| Formula | Space group | System | Functional | Remark | Result | measured |
|---|---|---|---|---|---|---|
| thorium lead sulfide ThPbS3 | #11 | - | HSE | - | mass density 6.948 g/cm³; mean nearest-neighbour distance 2.806 angstrom; lattice constant a 8.115 angstrom; length of lattice vector b 4.006 angstrom; cell length c 8.574 angstrom; cell angle beta (conventional cell) 113.3 deg | - |
| ZnInPO | #26 | - | MACE-MPA-0 (machine-learned potential) | - | formation energy from the elements -0.80 eV per atom | - |
| TiNbPd4Al2 intermetallic | #187 | 1/1 superlattice | PET-OMAD-S (machine-learned potential) | - | Hill-averaged shear modulus GH 56.87 GPa; E_Hill 153.0 GPa; highest Γ-point phonon frequency of the simulation cell 341.5 cm-1; Voigt-Reuss-Hill Poisson ratio ν_VRH 0.345; speed of sound (longitudinal, polycrystalline) 5.413 km s⁻¹; polycrystalline transverse sound velocity 2.633 km s⁻¹ | - |
| HgBiAs | R3m | - | OFR2 | - | electronic density of states near the Fermi level (within about 0.4 eV) 0.306 states/eV per atom | - |
| K2AlRhSeS3 | #8 | 1/1 superlattice | AM05 | doubtful | mh* (harmonic average over directions) 1.126 m₀ | - |
| IrRh2Al3 intermetallic | #123 | - | r2SCAN+SOC | - | electronic density of states near the Fermi level (within about 0.4 eV) 0.292 states/eV per atom | - |
| PbSeS | P2/m | 1 + 1 superlattice | HSE | - | mass density 5.857 g/cm³; mean nearest-neighbour distance 2.480 angstrom; lattice constant a 5.537 angstrom; length of lattice vector b 4.524 angstrom; cell length c 7.219 angstrom; cell angle beta (conventional cell) 93.85 deg | - |
| V2Ru3Ir3 | R-3m | 1 + 1 superlattice | r²SCAN | - | volume 13.6 A^3/atom | - |
| CrMoP2 | P-6m2 | 4 + 4 superlattice | HSE | - | formation energy from the elements -0.38 eV per atom | - |
| U2SbAsSe2 | P21/m | 2 + 2 superlattice | LDA | - | magnetization M 0.79 μB per atom | - |
| Y8ON | #2 | 2/2 superlattice | SevenNet-0 (machine-learned potential) | - | formation energy from the elements -0.89 eV per atom | - |
| Ta2Co intermetallic | #140 | - | r²SCAN | - | lattice constant a 6.080 angstrom; cell length c 4.965 angstrom; mass density 15.23 g/cm³; mean nearest-neighbour distance 2.559 angstrom; mean nearest-neighbour (NN) distance of tantalum for a coordination number of 15 2.970 angstrom | a = 6.116, c = 4.969 Å (diffraction) |